Computed values

| formula | symmetry | system | method | remark | ionisation energy [eV] | experiment |
|---|---|---|---|---|---|---|
| Cs2PdI6 | #139 | (100) face, 9.2 Å slab | HSE06@PBE | - | 6.55 | - |
| antimony trisulfide (Sb2S3) | #62 | 2D form, 1L nanosheet | PBE+D3 | - | 5.25 | - |
| alpha-germanium selenide | #62 | 2D form, 2-layer slab | rev-vdW-DF2 | - | 4.76 | GeSe (orthorhombic layered, Pnma): ionisation energy 5.48 eV (XPS) |
| Bi4Te5S | - | 2D form | DFT-HSE06 | doubtful | 5.79 | - |
| Ge2Sb4SeSTe6 | - | 2D form | DFT-PBEsol | doubtful | 4.38 | - |
| lead chloride (PbCl2) | - | 2D form | DFT-HSE06 | - | 7.95 | - |
| Cd3S2Se | #156 | (11-20) face, 6.4 Å slab | DFT-PBE | - | 5.81 | - |
| diamond-cubic germanium | - | (001) face, slab thickness 8.6 Å, H-passivated | DFT-r2SCAN | - | 4.94 | - |